Computed values

As measured, CsAg2I3 (Pnma) has a volume of 39.52 Å³/atom (diffraction). With r2SCAN+D3(BJ)-ATM+SOC, we obtain for CsAg$_{2}$I$_{3}$ (Immm) a volume per atom of 38.1 A^3/atom. With TM, we obtain for TaTiMoP$_{3}$ (R3) a volume per atom of 14.9 A^3/atom. With vdW-DF-cx, we obtain for Hg$_{5}$Se$_{4}$Te (R3m) a volume per atom of 30.5 A^3/atom. Calculations on CdCu$_{2}$SnTe$_{3}$Se (Cm) with GGA-PBEsol yield a volume per atom of 28.0 A^3/atom.